Simulation summary

compound, space group, method, remark, result, measured
cementite (Fe3C), Pnma, optB86b-vdW, -, spin moment per Fe atom 1.82 Bohr magnetons, -
Fe2BaSe3, Pnma, rVV10, -, spin moment per Fe atom 2.37 Bohr magnetons, "ordered moment = 2.8 μB (orthorhombic Pnma, powder, for Fe, neutron scattering)"
FeAl2O4, Fd-3m, PBE+D3, D3 may have made this false, spin moment per Fe atom 3.13 Bohr magnetons, -
L12 Fe3Pt, Pm-3m, HSEsol, -, spin moment per Fe atom 3.31 Bohr magnetons; spin moment per Pt atom 0.30 Bohr magnetons, "ordered moment = 2.7 μB (for Fe), ordered moment = 0.5 μB (ordered fcc, for Pt)"
Fe4O5, Cmcm, PBE+U, -, spin moment per Fe atom 3.87 Bohr magnetons; spin moment per O atom 0.06 Bohr magnetons, -
diiron phosphide, P-62m, revPBE, -, spin moment per Fe atom 2.25 Bohr magnetons, "ordered moment = 1.7 μB (single crystal, for Fe, 77 K, polarized neutron diffraction at liquid-nitrogen temperature)"
fayalite (iron orthosilicate), -, DFT-r2SCAN, -, spin moment per Fe atom 3.42 Bohr magnetons, "ordered moment = 4.4 μB (single crystal, for Fe, single-crystal neutron diffraction)"
rutile iron(II) fluoride, -, r2SCAN-L, -, spin moment per Fe atom 3.35 Bohr magnetons, "ordered moment = 4 μB (for Fe, 23 K)"